Th₂SBr₂ [R-3m] / rev-vdW-DF2 / atomic volume: 28 Å³/atom
Ag₂S [Cmcm] / full matrix elements in PBEsol, on HSE06's bands / mobility of electrons from a full-matrix-element calculation: 110 cm² V⁻¹ s⁻¹
zinc-blende GaSb [F-43m] / Boltzmann equation in r2SCAN+rVV10 / lattice thermal conductivity anisotropy ratio κ_max/κ_min at 300 K (BTE, r2SCAN): 1.00 / smallest eigenvalue of the κ_L tensor at 300 K (r2SCAN-BTE): 37.93 W/m·K / mean relative phonon linewidth at 300 K (dispersion-corrected r2SCAN): 0.5 % / r2SCAN BTE lattice thermal conductivity at 300 K, averaged over x, y and z: 37.93 W/m·K [measured: thermal conductivity = 40 W/(m K) (300 K)]
Al₂MgS₄ [R-3m] / r2SCAN+rVV10 / formation energy: -1.4 eV/atom
KBrO₃ [R3m], temperature: 300, mass of: K, mass: 85.5 / Boltzmann equation in r2SCAN, with K's mass set to 85.5 / mean relative phonon linewidth at 300 K (BTE, r2SCAN, one element's mass changed): 26.6 %
ordered In₀.₈₇₅Ga₀.₁₂₅As [F-43m] / r2SCAN+rVV10 / formation energy: -0.4 eV/atom
Ga4SnSb2Te [I-42m] / HSE06+D3 / atomic volume: 28 Å³/atom
Ta₂Zn₄O₉ [P-3c1], (0001)-oriented surface / DFT-r2SCAN / E_vac − E_VBM: 6.2 eV
CrNaGe₂O₆ [C2/c] / r2SCAN+U / bulk modulus B_0: 100 GPa
BaTe₂ [I4/mcm], (213)-oriented surface / DFT-r2SCAN / surface energy: 0.5 J/m2
GaMgAgTe₃ [Cm] / DFT-r2SCAN / magnetic moment: 0.0 μ_B/atom
defect chalcopyrite CdAl2Se4 [I-4] / r2SCAN+rVV10 / largest principal value of the r2SCAN BTE lattice thermal conductivity tensor at 300 K: 4.85 W/m·K
Hf₂Se [Pnnm], wavelength: 633, thickness: 10 / r2SCAN+rVV10, for the best-conducting or the mean polarisation (remark: above a zero of ε1 at 1.25 eV that is too damped to count) / E_pl of the lowest plasmon mode (best-conducting or average polarization): 20.15 eV
K2NiF4-type ZrBa₂O₄ / r2SCANh / magnetic moment: 0.0 μ_B/atom
Ag₃Er₂CsTe₅ [Cmcm] / HSEsol (remark: 4f moments left out) / magnetic moment: 0.0 μ_B/atom
Zr₂Te₃ [P-31c] / r2SCAN, for the best-conducting or the mean polarisation (remark: above a zero of ε1 at 0.74 eV that is too damped to count) / E_pl of the lowest plasmon mode (best-conducting or average polarization): 17.10 eV